Computed values

## Ca₆AlCr₃Si₆O₂₄ (C2/c)
HSE06 hybrid DFT results
calculated least direct gap: 5.35 eV

## SrC₂O₄·H₂O (P-1)
GW (G0W0 from r2SCAN) results
calculated least direct gap: 7.49 eV
quasiparticle weight at valence top: 0.81
quasiparticle weight at conduction bottom: 0.83
calculated band gap with spin-orbit coupling: 7.49 eV
calculated least direct gap with spin-orbit coupling: 7.49 eV

## NaMgRhF₆ (P-31c)
HSE06 hybrid DFT results
calculated least direct gap: 4.73 eV
calculated band gap with spin-orbit coupling: 4.66 eV

## B₆H₁₀ (Cmc2₁)
HSE06 hybrid DFT results
calculated least direct gap: 4.77 eV
calculated band gap with spin-orbit coupling: 4.77 eV

## RbBa₂CrCl₈ (P-1)
HSE06 hybrid DFT results
calculated least direct gap: 3.46 eV

## Ba2ScSbO6 (Fm-3m)
HSE06 hybrid DFT results
calculated least direct gap: 5.40 eV
calculated band gap with spin-orbit coupling: 5.35 eV
calculated least direct gap with spin-orbit coupling: 5.40 eV
experiment: band gap 4.2 eV (powder, diffuse reflectance)

## Hg₃MnTe₄ (P-43m)
HSE06 hybrid DFT results
calculated least direct gap: 0.80 eV

## ilmenite-type MnTiO₃
HSE06 hybrid DFT results
calculated least direct gap: 3.64 eV

## K₃RhF₆ (C2/m)
HSE06 hybrid DFT results
calculated least direct gap: 4.72 eV
calculated band gap with spin-orbit coupling: 4.62 eV
calculated least direct gap with spin-orbit coupling: 4.62 eV

## cubic ZnZrF₆
HSE06 hybrid DFT results
calculated least direct gap: 8.69 eV
calculated band gap with spin-orbit coupling: 8.65 eV

## KScPuBr₆ (P-31c)
HSE06 hybrid DFT results
calculated least direct gap: 1.00 eV

## RbKF₂ (R-3m)
r2SCAN meta-GGA results
calculated least direct gap: 6.65 eV